Compound & Space group & Case & Functional & Remark & Formation energy [eV per atom] & observed \\
\hline
RuPdGe & P4/nmm & - & DFT (PBE) & - & -0.11 & - \\
BiNbBr$_8$ & C2/m & - & PET-OMat-S+D3(BJ) (machine-learned potential) & - & -1.00 & - \\
LaBi2AlO6 & R3 & - & DFT-LDA & doubtful: it includes the strain energy of another functional's geometry & -2.36 & - \\
cubic PbTiO$_3$ & - & Pmmm initial structure & PW91 & - & -2.32 & PbTiO3 (P4mm): formation enthalpy -1195 kJ/mol (298 K) \\
RuNiAg$_2$ & P4/mmm & - & DFT (PBE) & - & 0.48 & - \\
WC-type MoN & P$\bar{6}$m2 & - & DFT (PBE) & - & -0.30 & MoN (phase not stated): formation enthalpy -70 kJ/mol \\
FeCoPt & P3m1 & - & DFT-LDA & doubtful: it includes the strain energy of another functional's geometry & 0.05 & - \\
Cd$_3$Hg$_3$S$_3$TeSe$_2$ & P31m & - & AM05 & - & -0.42 & - \\
PbBi2HfO6 & Pmm2 & - & TPSS & doubtful: it includes the strain energy of another functional's geometry & -1.71 & - \\
Sb$_2$CO$_5$ & Imm2 & - & r2SCAN+D3(BJ) & doubtful: it includes the strain energy of another functional's geometry & -1.23 & - \\
MgTiCo6C2 & P4/mmm & - & DFT (PBE) & doubtful: it includes the strain energy of another functional's geometry & -0.20 & - \\
V2Se5 & I4/mmm & - & DFT (PBEsol) & - & -0.15 & - \\
Ga$_3$AsSb$_2$ & P3m1 & - & DFT (PBE) & - & -0.20 & - \\
Au3In5Sn3Sb & Amm2 & - & DFT (PBEsol) & - & -0.12 & - \\
Co$_3$Ag$_3$Sb$_2$ & P4mm & - & DFT (PBEsol) & - & 0.16 & - \\
HfSnS3Se & P3m1 & - & optB86b-vdW & doubtful: it includes the strain energy of another functional's geometry & -1.09 & - \\
AlGaAs2 & P-3m1 & - & r2SCAN meta-GGA & doubtful: it includes the strain energy of another functional's geometry & -0.06 & - \\
K$_2$Ni$_3$ZrF$_{12}$ & R$\bar{3}$m & - & PBE+U & - & -2.98 & - \\
YAl$_3$N$_4$ & P$\bar{4}$3m & - & rVV10 & - & -1.34 & - \\
Nb$_3$Sn & P6$_3$/mmc & - & DFT (PBE) & doubtful: it includes the strain energy of another functional's geometry & -0.01 & NbSn0.3333 (alloy, Pm-3n): formation enthalpy -21.59 kJ/mol (298 K, Knudsen effusion mass spectrometry at high temperature) \\
InBiO$_2$ & P4mm & - & PBE+D3(BJ) & - & -1.04 & - \\
CaCr$_3$V$_4$O$_{12}$ & P$\bar{1}$ & - & PBE+U & - & -2.44 & - \\
Ni$_4$SiHf$_3$ & Pm & - & DFT (PBE) & doubtful: it includes the strain energy of another functional's geometry & -0.49 & - \\
Hf$_2$SiN$_4$ & Cc & - & MS2 & doubtful: it includes the strain energy of another functional's geometry & -1.41 & - \\
WReSe$_4$ & P$\bar{6}$m2 & - & rev-vdW-DF2 & - & -0.31 & - \\
LaScSe$_3$ & P3m1 & - & DFT (PBEsol) & - & -1.70 & - \\
HfTiNbN$_3$ & P$\bar{3}$m1 & - & optB88-vdW & doubtful: it includes the strain energy of another functional's geometry & -1.71 & - \\
Ti$_2$TaC$_2$N & I4mm & - & DFT (PBEsol) & - & -1.19 & - \\
NaAu$_7$O$_4$ & C2/m & - & r2SCAN meta-GGA & - & -0.20 & - \\
BeLa$_2$P$_2$Te & P$\bar{6}$m2 & - & optB88-vdW & - & -1.01 & - \\
TiMo$_3$ & Cmmm & - & SevenNet-l3i5 (machine-learned potential) & - & -0.08 & - \\
Ge$_3$N$_4$ & I$\bar{4}$3d & - & DFT-LDA & doubtful: it includes the strain energy of another functional's geometry & -0.35 & Ge3N4 (phase not stated): formation enthalpy -65.3 kJ/mol (298 K) \\